r2SCAN run on H4FeO2Cl2 (space group C2/m) finished: net magnetic moment μ = 0.44 μ_B/atom [lab value: saturation moment per atom 0.4722 μB (in a saturating field, 4 K, static-field magnetization)]